Calculated properties

| Formula | Symmetry | Theory | Result | measured |
|---|---|---|---|---|
| tetragonal BiOI | P4/nmm, #129 | r2SCANh | highest Γ-point phonon frequency including LO-TO splitting 507 cm-1 | - |
| delta′-LiAl3 | Pm-3m | BLYP | cell parameter a 4.084 Å | a = 4.01 Å (δ' (L1_2), precipitate in Al-Li alloys) |
| tetragonal CeC2 | I4/mmm, #139 | r2SCAN | cohesive energy per atom 6.71 eV atom⁻¹ | - |
| antifluorite Rb2O | - | PET-OMATPES (a learned potential that was trained on r2SCAN), at its own relaxed structure and not DFT's | V/N 25.6 A^3/atom | volume = 25.52 Å³/atom (diffraction) |
| W10O29 | P2/m, #10 | r2SCAN+rVV10 | V/N 13.7 A^3/atom | volume = 13.67 Å³/atom (diffraction) |
| CsCl-type TlBr | Pm-3m | vdW-DF3-opt2 | elastic tensor component C33 42.6 GPa; elastic tensor component C44 10.4 GPa; elastic tensor component C66 10.4 GPa | C44 = 7.56 GPa (cubic, single crystal, 293 K) |
| Heusler SnHfRu2 | - | r2SCAN+rVV10 | cohesive energy per atom 6.60 eV atom⁻¹ | - |
| O'3-NiNaO2 | C2/m, #12 | revPBE | aggregate shear modulus 58.7 GPa; polycrystalline elastic modulus E 146 GPa; Poisson's ratio (polycrystalline average) 0.244; elastic tensor component C11 125 GPa; elastic tensor component C12 72.7 GPa; elastic tensor component C13 43.1 GPa | - |
| Cr7C3 | Pnma | revPBE+D3 | calculated band-gap energy 0.00 eV | Cr7C3 (hexagonal, P63mc): band gap = 0 eV (metallic, no gap) |
| tetragonal Mo5Si3 | I4/mcm | r2SCAN-L | V/N 14.3 A^3/atom | volume = 14.17 Å³/atom (diffraction) |
| elpasolite InAgCs2Cl6 | - | r2SCAN+D3 | cell parameter a 10.451 Å | a = 10.47 Å (cubic double perovskite (elpasolite), 300 K, powder XRD) |
| CrPdO2 | R-3m, #166 | BEEF-vdW | elastic tensor component C33 432 GPa; elastic tensor component C44 44.2 GPa; elastic tensor component C66 68.1 GPa | - |